Calculated properties

[rSCAN] AuGa2, thin (111)-oriented layer, about 10 Å thick: electron work function = 4.44 eV
[DFT-HSE06] MoCoNi2 (I4/mmm, #139), (1 0 0) surface plane, 8.7 Å film (remark: doubtful: it includes the strain energy of another functional's geometry): surface energy γ = 2.90 J/m²
[DFT-r2SCAN] AuSn4Sb3 (Pmn21, #31), (1 1 0) surface plane, 12.0 Å film: EA = 4.30 eV
[DFT-HSE06] Pt4AuCu (P4/mmm), (110) surface, 9.8 Å film (remark: doubtful: it includes the strain energy of another functional's geometry): surface energy γ = 1.81 J/m²
[DFT-PBEsol] TiVFeCo (F-43m, #216), substitutional zirconium impurity at the titanium site (Zr_Ti), 1 in 8: substitutional energy = 0.78 eV
[DFT-r2SCAN] ScRhCuAl (F-43m, #216), (1 1 0) surface plane, 13.1 Å film: surface energy γ = 1.48 J/m²
[DFT-r2SCAN] Ni12AlSi3 (P4/mmm, #123): lattice parameter a = 3.478 Å, unit cell dimension c = 13.92 Å
[RPA@r²SCAN] MgPdO3 (R-3): formation enthalpy = -1.48 eV per atom
[DFT-r2SCAN] Sr2Rh4InAs3 (C222, #21): DOS within ~0.4 eV of EF = 0.568 states/eV per atom
[DFT-HSE06] NaAsS2 (C2/c, #15): computed band gap = 2.11 eV; vs experimental value: NaAsS2 (P21/c): band gap 2.23 eV
[DFT-HSE06] ScAuSn, thin (10-10)-oriented layer, about 8 Å thick (on the ordered crystal's own axes), with Ag for the outermost Au: computed band gap = 0.00 eV
[GAM] YScCu (P4/nmm, #129) (remark: doubtful: it includes the strain energy of another functional's geometry): formation enthalpy = 0.06 eV per atom